compound & symmetry & case & theory & remark & result & measured \\
\hline
Ga2SeS & - & two-dimensional (2D) nanosheet, -1% in-plane biaxial strain & RPBE & doubtful & ionization energy 5.99 eV & - \\
intermetallic NbWAl10 & P312, #149 & - & PBE & - & formation energy from the elements -0.19 eV per atom & - \\
manganese disulfide (MnS2) & Pa-3, #205 & - & SCAN & - & calculated band-gap energy 0.00 eV & - \\
tungsten molybdenum silicide W2MoSi6 & C222, #21 & under biaxial strain of +2.4% in the (100) plane, other dimensions fixed & r2SCAN & - & frequency of the lowest Γ-point optical mode (negative values denote imaginary frequencies) 146.0 cm⁻¹ & - \\
PbCu2S2 & I4/mmm & - & r2SCAN & - & stiffness matrix element C11 136.2 GPa; stiffness matrix element C12 41.11 GPa; stiffness matrix element C13 57.56 GPa; stiffness matrix element C33 122.8 GPa; stiffness matrix element C44 16.21 GPa & - \\
strontium lutetium manganese fluoride SrLu2MnF10 & I4/mmm, #139 & - & PBE+U & - & largest on-site spin moment 4.690 μ_B & - \\
WMoS2Se2 & Pm, #6 & - & r²SCAN+rVV10 & - & calculated band-gap energy 0.94 eV & WMoS2Se2 (alloy, P63/mmc): optical gap = 1.74 eV (nanostructure, UV-Vis absorbance) \\
L12 Pt3Sn & - & - & MACE-MPA-0 (machine-learned potential) & - & average volume per atom 16.7 Å³ per atom & volume = 16.00 Å³/atom (diffraction) \\